Calculated properties

| crystal | symmetry | system | experiment | theory | volume per atom [Å^3/atom] |
|---|---|---|---|---|---|
| ZrMoWO8 | Cm | at 3 GPa | - | GGA-PBEsol | 13 |
| KMgRbSnTe4 | #93 | - | - | r²SCAN | 35 |
| KMg4Sb3 | #166 | - | - | MACE-MPA-0 (machine-learned potential) | 31 |
| double perovskite AlO6Sr2Ta | - | +1.5% biaxial strain in the (110) plane | - | PET-OMAD-S (machine-learned potential) | 12 |
| PoCl2 | P4/mmm | started as Pmmm | PoCl2 (Pmmm): volume = 23.77 Å³/atom (diffraction) | HISS | 27 |
| ordered Sc0.5In0.5N | #8 | - | - | LAK | 12 |
| Y3TiN | Pm-3m | - | - | SevenNet-l3i5 (machine-learned potential) | 23 |
| Ni3Ti2V | #166 | - | - | r²SCAN | 13 |
| Na2Sb2Th | #164 | - | - | HSE | 32 |
| IrPt5 | #12 | at 16 GPa | - | GGA-PBEsol | 14 |
| α-Cl3Ti | - | - | volume = 24.04 Å³/atom (diffraction) | rev-vdW-DF2 | 22 |
| AgCa2 | #62 | - | - | r²SCAN | 33 |
| AgNb2 | #69 | - | - | r2SCAN+rVV10 | 18 |
| ordered LiGa1.5Al0.5In | #71 | - | - | SevenNet-l3i5 (machine-learned potential) | 19 |
| MgPd6Ga | P4/mmm | - | - | r²SCAN | 15 |
| Sr2ZnH6 | I4/mmm | - | - | GGA-PBEsol | 11 |